| Compound | Symmetry | System | Method | Remark | Result | experiment |
|---|---|---|---|---|---|---|
| ScI3 (scandium(III) iodide) | No. 148 | -1.5% (0001) biaxial strain | rVV10 | without LO-TO splitting | highest zone-center phonon 248 cm⁻¹ | - |
| Pt2CuZn | No. 225 | - | HSEsol | - | volume 13.4 Å³ per atom | - |
| TaVAl2 | P4/mmm | - | DFT-LDA | - | volume 14.8 Å³ per atom | - |
| CaLaInSn | No. 216 | - | HSE06 hybrid DFT | - | density of states within about 0.2 eV of the Fermi level 0.478 states/eV per atom; mean Fermi velocity 7.781 10⁵ m/s | - |
| Au2In2Se3S | Pm | - | r2SCAN meta-GGA | - | computed band gap 1.64 eV | - |
| Al3AsSb2 | No. 119 | - | TPSS | - | electron effective mass 0.15 electron masses | - |
| Sr2AgAl | No. 123 | - | GGA-PBEsol | - | bulk modulus 33 GPa | - |
| Cs3Br2Cl | Cmcm | - | mBEEF | - | energy of mixing from CsCl and CsBr in the P63/mmc structure 3.363 meV/atom | - |
| orthorhombic ruthenium diboride | - | +0.75% shear, axes [001] and [100] | HSE06 hybrid DFT | - | computed band gap 0.00 eV | unstrained RuB2 (Pmmn): band gap 0 eV (a metal, no gap) |
| MgBi4O8 | P-1 | +2% biaxial strain in the (001) plane, other dimensions held | HISS | - | computed band gap 2.61 eV | - |
| VTaNbC3 | No. 99 | - | DFT-LDA | - | volume 10.2 Å³ per atom | - |
| RbCdBiF6 | No. 149 | - | mBEEF | - | computed band gap 4.92 eV | - |
| C15 TiCo2 | Fd-3m | - | SevenNet-0 (machine-learned potential) | - | formation energy -0.36 eV per atom | - |
| ScAlWO6 | No. 163 | - | evGW0@r2SCAN | - | computed band gap 4.42 eV | - |
| Sr3SiO | Imma | - | PET-OMAD-S (machine-learned potential) | - | volume 24.8 Å³ per atom | Sr3SiO (Pnma): volume 25.54 Å³/atom (diffraction) |
| Rb2PdSSe | No. 44 | - | DFT-LDA | - | volume 25.9 Å³ per atom | - |